{"formula": "W2TaMo", "sg": "P4/mmm", "case": "on the lattice of TiTaW2", "xc": "DFT-LDA", "electronic density of states near the Fermi level (within about 0.2 eV) [states/eV per atom]": 0.394, "mean Fermi velocity ⟨vF⟩ [10⁵ m/s]": 7.851}
{"formula": "BaF2", "sg": "Fm-3m", "case": "on the lattice of PbF2", "xc": "optB88-vdW", "harmonic average of the effective mass of holes over crystal directions [mₑ]": 3.373}
{"formula": "BaSi2", "sg": "R-3m", "xc": "PET-OMAD-S (machine-learned potential)", "ΔEf [eV/atom]": -0.3, "experiment": "BaSi2 (Pnma): formation enthalpy = -140 kJ/mol (powder, Knudsen effusion vapour pressures)"}
{"formula": "HfSiC2", "sg": "P-4m2", "xc": "MS2", "remark": "doubtful: it includes the strain energy of another functional's geometry", "ΔEf [eV/atom]": 0.1}
{"formula": "CaF2", "sg": "Fm-3m", "case": "+4.5% biaxial strain in the (001) plane", "xc": "DFT-LDA", "computed band gap Eg [eV]": 6.5, "experiment": "unstrained CaF2 (Fm-3m): band gap = 12.0 eV (approximate value)"}
{"formula": "NbMo2CN2", "sg": "I4mm", "xc": "GGA-PBEsol", "remark": "without LO-TO splitting", "highest Γ-point phonon frequency [cm^-1]": 676}
{"formula": "SiO2", "sg": "Cc", "xc": "GGA-PBEsol", "mean atomic volume [Å3/atom]": 16, "experiment": "volume = 14.65 Å³/atom (diffraction)"}
{"formula": "NiAs-type NiS", "xc": "GGA-PBE", "mean atomic volume [Å3/atom]": 13, "experiment": "volume = 13.71 Å³/atom (300 K, diffraction)"}